Q: What does r2SCAN+rVV10 give for the $\mathrm{Mo_{Cu}}$ defect in copper(II) metasilicate (CuSiO$_3$) (Pmma) (1 in every 6 substituted) (remark: not the ground state)?
A: The calculated widest gap near the Fermi level is 0.776 eV and the calculated gap between filled and empty levels is 0.000 eV.
When undoped CuSiO3 (dehydrated dioptase, R-3) is measured, the band gap is 3.52 eV (powder, 300 K, UV-VIS reflectance).

Task: estimate the HSE06 result for the $\mathrm{Hf_{Sc}}$ defect in ScTaCo$_2$Bi$_2$ (Pmn2$_1$) (1 in every 4 substituted).
Answer: calculated widest gap near the Fermi level 1.041 eV and calculated gap between filled and empty levels 0.000 eV

Task: estimate the PBEsol result for SrPtTeO$_6$ (P312).
Answer: calculated widest gap near the Fermi level 2.272 eV and calculated gap between filled and empty levels 2.272 eV

Task: estimate the SOGGA11-X result for the $\mathrm{Va_{Se}}^{0}$ defect (site 3 of 3) in ordered GaSe$_{0.5}$S$_{0.5}$ (Cm) (calculated in a cell of 36 atoms).
Answer: calculated widest gap near the Fermi level 2.908 eV and calculated gap between filled and empty levels 2.908 eV

Task: estimate the HLE16 result for zinc-blende Si$_{0.5}$Ge$_{0.5}$.
Answer: calculated widest gap near the Fermi level 1.327 eV and calculated gap between filled and empty levels 1.327 eV
When Si0.5Ge0.5 (alloy, amorphous) is measured, the optical gap is 1.43 eV (film, hydrogenated a-Si,Ge:H, about 50 at.% Ge, magnetron sputtered, Tauc plot).

Task: estimate the r2SCAN result for GeAs2Te4 (R-3m).
Answer: calculated widest gap near the Fermi level 0.255 eV and calculated gap between filled and empty levels 0.255 eV

Task: estimate the PBEsol result for the $\mathrm{Rb_{Sr}}$ defect in cubic perovskite strontium metasilicate (1 in every 8 substituted).
Answer: calculated widest gap near the Fermi level 2.884 eV and calculated gap between filled and empty levels 0.000 eV

Q: What does HSE06 give for the $\mathrm{Br_{Cl}}$ defect (site 1 of 2) in Na$_2$CaGeCl$_6$ (R3) (1 in every 24 substituted)?
A: The calculated widest gap near the Fermi level is 4.936 eV and the calculated gap between filled and empty levels is 4.936 eV.

Task: estimate the HSE06 result for the $\mathrm{Li_{i}}^{0}$ defect in strontium calcium orthosilicate (SrCaSiO$_4$) (P2$_1$/m) (calculated in a cell of 28 atoms).
Answer: calculated widest gap near the Fermi level 6.000 eV and calculated gap between filled and empty levels 0.000 eV

Q: What does r2SCAN give for the $\mathrm{S_{O}}$ defect (2-fold site) in Sc$_2$V$_2$O$_7$ (C2/m) (3.57% S doping)?
A: The calculated widest gap near the Fermi level is 1.338 eV and the calculated gap between filled and empty levels is 0.570 eV.

Task: estimate the HSE06 result for BeZn$_3$SeTe$_3$ (Cm).
Answer: calculated widest gap near the Fermi level 1.978 eV and calculated gap between filled and empty levels 1.978 eV

Q: What does HSE06 give for the $\mathrm{Sc_{Y}}$ defect (6-fold site) in Y$_3$CuO$_6$ (P$\bar{1}$) (1 in every 9 substituted)?
A: The calculated widest gap near the Fermi level is 2.836 eV and the calculated gap between filled and empty levels is 2.306 eV.